NaLa$_{2}$TaS$_{4}$O$_{2}$ (P1) was studied in vdW-DF2, where its mean atomic volume equals 22.8 Å3/atom. breithauptite (NiSb) (P6$_{3}$/mmc) was studied in PET-OMat-S (machine-learned potential), where its mean atomic volume equals 17.5 Å3/atom. In the lab, NiSb (P63/mmc) shows a volume of 17.22 Å³/atom (diffraction). Within r2SCAN, Ca2CuO4 (I4/mmm) is found to have a mean atomic volume of 11.6 Å3/atom. ZnSnF$_{6}$ (R-3) was studied in AM05 (remark: doubtful: it relaxed to a cell whose proportions differ from the given one's by over 8%), where its mean atomic volume equals 12.8 Å3/atom. When it is measured, the volume is 13.55 Å³/atom (diffraction).